[LAK] calcium zinc oxysulfide (space group P63mc): V/N = 17.7 Å³/atom
[r2SCAN] double perovskite barium magnesium tungstate, r2SCAN-D4 optimized structure: ion-clamped dielectric constant = 4.23
[PBEsol] Mo3O8Zn2 (space group P63mc): unit-cell edge length a = 5.744 Å, c = 9.915 Å; vs observed: a = 5.776 Å (synchrotron powder diffraction)
[r²SCANh] Ba2BiInSe5 (space group Cmc21), r2SCAN+rVV10 optimized structure: calculated smallest direct band-gap energy Eg,dir = 2.19 eV
[r2SCAN] ScAu2 (space group I4/mmm): unit-cell edge length a = 3.542 Å, c = 8.757 Å; vs observed: a = 3.508, c = 8.725 Å (MoSi2 type)
[r²SCAN+rVV10] ε-iron monosilicide: G_iso = 137 GPa, polycrystalline Young's modulus E = 336 GPa, ν (polycrystalline) = 0.223, elastic modulus C11 = 377 GPa, elastic modulus C12 = 115 GPa, elastic modulus C13 = 115 GPa; vs observed: shear modulus 116.5 GPa (ultrasonic interferometry with synchrotron X-rays), Young's modulus 312 GPa (polycrystal, 273 K, flexural resonance), C11 316.7 GPa (single crystal, 300 K), C12 112.9 GPa (single crystal, 292.8 K, ultrasonic pulse-echo)
[revPBE] Co2MnGe (space group Fm-3m): spin contribution to the Co magnetic moment = 1.02 Bohr magnetons, spin contribution to the Mn magnetic moment = 3.02 Bohr magnetons; vs observed: ordered moment 0.93 μB (for Co, XMCD), ordered moment 3.25 μB (for Mn, XMCD)
[vdW-DF3-opt2] filled skutterudite Fe4P12Pr: incompressibility = 160 GPa